First-principles data

| Crystal | Space group | System | Theory | Remark | Result | experimental value |
|---|---|---|---|---|---|---|
| cubic Co₄GaAl₃ | Im3̄m | (211) face | DFT-r2SCAN | - | surface energy 2.49 J/m2 | - |
| orthorhombic Na₃Zn₄InF₁₂ | Pmc2₁ | - | DFT-HSE06 | - | calculated least direct gap 3.56 eV; calculated band gap with spin-orbit coupling 3.44 eV | - |
| tetragonal Li₂MgGeSe₄ | I4̄2m | - | the study of doping limits (r²SCAN+rVV10, against HSE06's band edges) | - | p-type doping limit above the valence-band top 0.85 eV; n-type doping limit below the conduction-band bottom 1.10 eV; lower doping limit 0.85 eV | - |
| scheelite-type LaAsO₄ | - | - | DFT-r2SCAN | - | shear modulus 52 GPa; Young's modulus 138 GPa | - |
| rhombohedral Hg₂InNbO₆ | R3̄ | - | DFT-r2SCAN | - | volume 12.8 Å³/atom | - |
| As2TeSe2 | C2/m | (100) surface | r²SCAN+rVV10 | - | surface energy 0.21 J/m2 | - |
| SnO2 | Pbcn | - | DFT-HSE06 | - | volume 11.9 Å³/atom | SnO2 (P42/mnm): volume 11.92 Å³/atom (diffraction) |
| trigonal Ta₂Au₂C | P3̄m1 | - | DFT-r2SCAN | - | shear modulus 58 GPa; Young's modulus 158 GPa | - |
| CoGa3(BO3)4 | P-1 | - | DFT-HSE06 | - | calculated band gap 4.24 eV | - |
| TaRh5Bi2 | I4/mmm | - | DFT-r2SCAN | - | volume 19.7 Å³/atom | - |
| HfPo2 | P-3m1 | - | r²SCAN+D4 | - | volume 33.8 Å³/atom | - |
| orthorhombic MgNi₂O₃(O₂) | Cmcm | - | DFT-r2SCAN | the magnetic order is undecided | largest atomic moment 1.16 μB; magnetisation 0.00 T; size of the spin polarisation at Fermi level 0.00 %; lead of parallel spins over the best other order -1 meV per magnetic atom | - |
| trigonal Ba₂MgH₆ | P3̄m1 | - | r²SCAN+rVV10 | - | density 3.94 g/cm³; energy above competing phases 19 meV/atom; cohesive energy 2.83 eV/atom | - |
| cubic TcP | P2₁3 | NM calculation | DFT-r2SCAN | - | calculated band gap 0.83 eV | - |
| orthorhombic V₃RuPd₄ | Pmmm | - | DFT-r2SCAN | - | shear modulus 65 GPa; Young's modulus 175 GPa | - |
| monoclinic GaSbO₄ | P2₁/c | - | r²SCAN+rVV10 | - | volume 10.7 Å³/atom | - |